DFT results

## hcp Ru (P63/mmc), at 3 GPa
PBE results
density of electronic states g(E) within roughly 0.2 eV on either side of the Fermi level: 0.700 states/eV per atom
mean Fermi speed: 7.572 10⁵ m/s

## GaBP2 (P3m1), +1% biaxial strain parallel to (0001)
PBE results
V/N: 16 Å^3/atom

## L12 YPt3 (Pm-3m)
PET-OMAD-S (machine-learned potential) results
lowest Γ-point phonon frequency excluding acoustic modes (imaginary reported as negative): 121.9 1/cm

## stishovite (SiO2) (P42/mnm), +1% uniaxial strain along [100]
BKS (force field) results
V/N: 8 Å^3/atom
expt.: unstrained SiO2 (P42/mnm): volume = 7.75 Å³/atom (diffraction)